rock-salt scandium monoselenide(110), 3.8 Å thick by DFT-LDA => density of states N(E) averaged over approximately E_F ± 0.2 eV 1.080 states/eV per atom
Hf8C2N3 (C2/m) by r2SCAN+SOC (remark: doubtful: it includes the strain energy of another functional's geometry) => formation energy -1.2 eV atom⁻¹
Ca-Rh-Cu compound Ca3RhCu (Pmmn, orthorhombic), (100) surface, 12.6 Å thick by HISS => workfunction 3.0 eV
chromium gallium antimonide CrGa2Sb2 (Ibam, orthorhombic), (010) surface, 11.7 Å thick by DFT-LDA => density of states N(E) averaged over approximately E_F ± 0.2 eV 0.179 states/eV per atom, largest local spin magnetic moment μ_spin 2.026 Bohr magnetons
IGZO (R3m, rhombohedral), substitutional Si impurity at the O site (SiO) (next to 3 Ga), sublattice concentration 1/28 by HSE => calculated largest energy gap near the Fermi level 1.464 eV, calculated ε(lowest unoccupied) − ε(highest occupied) 1.458 eV [measured: undoped InGaZnO4 (R-3m): band gap 3.27 eV (powder, optical gap)]
La4 Sb1 Se3 (Pmmm, orthorhombic), substitutional S impurity at the Se site (SSe) (site 2 of 2), sublattice concentration 1/12 by r²SCAN => ΔE_sub -0.2 eV
C1 Si4 (I41/amd, tetragonal), substitutional Ge impurity at the Si site (GeSi) (next to 2 C), sublattice concentration 1/40 by DFT-LDA (remark: doubtful: it includes the strain energy of another functional's geometry) => ΔE_sub 0.5 eV
Ca5Ir3O12 (P-62m) by rev-vdW-DF2 => density of states N(E) averaged over approximately E_F ± 0.4 eV 0.542 states/eV per atom
Mg-Ir-Au compound Mg3IrAu2 (P4/mmm, tetragonal), (110) surface, 8.8 Å thick by MS0 => workfunction 4.3 eV
C2 Cr3 Mo3 N10 W6 (Cm, monoclinic) by PET-OMat-S (machine-learned potential) => formation energy -0.3 eV atom⁻¹
karrooite (magnesium dititanate) (Cmcm, orthorhombic), substitutional Si impurity at the O site (SiO) (next to 2 Mg and 2 Ti), sublattice concentration 1/30 by HSE => length of lattice vector a 3.742 Å, unit-cell parameter b 9.739 Å, cell length c 10.29 Å, average bond length at the dopant site (4 nearest neighbors) 2.493 Å, lattice volume change on a per-atom basis 3.986 %
CrFeCo2 (I-4m2) by MEAM (force field) => bulk elastic modulus 200 GPa
Rh-Pt-Al compound RhPt3Al4 (R3, rhombohedral) by optB88-vdW => density of states N(E) averaged over approximately E_F ± 0.4 eV 0.405 states/eV per atom
K1 O8 S2 V1 (C2/m, monoclinic), neutral missing O atom (Va(O)) (site 1 of 3), supercell of 36 atoms by HSE => calculated ε(lowest unoccupied) − ε(highest occupied) 2.803 eV, total spin moment per cell 6 Bohr magnetons, largest local spin magnetic moment μ_spin 1.880 Bohr magnetons
Ba-Cd compound Ba2Cd (I4/mmm, tetragonal), substitutional In impurity at the Cd site (InCd), sublattice concentration 1/9 by GGA-PBEsol => density of states N(E) averaged over approximately E_F ± 0.4 eV 0.996 states/eV per atom
LiLaC2N4 (P21/m), Cd substituting for Li, 1 in 4 by HISS (remark: doubtful) => total spin moment per cell 0.500 Bohr magnetons, largest local spin magnetic moment μ_spin 0.069 Bohr magnetons
Ge1 P2 Zr4 (P21/m, monoclinic), neutral missing Zr atom (VZr) (next to 2 Ge and 2 P), supercell of 28 atoms by HSE12s => density of states N(E) averaged over approximately E_F ± 0.4 eV 0.440 states/eV per atom
As3 In4 N1 (P21, monoclinic), substitutional Al impurity at the In site (AlIn) (site 2 of 4), sublattice concentration 1/16 by optB88-vdW (remark: doubtful: it includes the strain energy of another functional's geometry) => ΔE_sub -1.1 eV
Nb-Mo compound Nb4Mo (I4/m, tetragonal), (100) surface, 10.9 Å thick by optB88-vdW => density of states N(E) averaged over approximately E_F ± 0.2 eV 1.076 states/eV per atom
Cd1 Pb3 Se1 Te3(010) (Cm, monoclinic), 4.4 Å thick by DFT-LDA => electron affinity χ 3.4 eV
yttrium scandium oxide Y3ScO6 (Cmc21, orthorhombic), neutral F in an interstitial position (F(i)), 40-atom supercell, elemental reference states by r²SCAN => formation enthalpy -1.0 eV
Zr2VFe3 (R-3m), Na substituting for Zr, 1 in 8 by GGA-PBEsol (remark: doubtful) => density of states N(E) averaged over approximately E_F ± 0.4 eV 0.961 states/eV per atom, spin polarization P close to the Fermi level -20.25 %, total spin moment per cell 8.983 Bohr magnetons, largest local spin magnetic moment μ_spin 1.252 Bohr magnetons
Sc-In-Al compound Sc4InAl (P-6m2, hexagonal) by HSE (remark: doubtful: it includes the strain energy of another functional's geometry) => formation energy -0.4 eV atom⁻¹
zinc tin selenide Zn2SnSe4 (I-42m, tetragonal), substitutional Ti impurity at the Sn site (TiSn), sublattice concentration 1/5 by vdW-DF2 (remark: doubtful: it includes the strain energy of another functional's geometry) => ΔE_sub -2.0 eV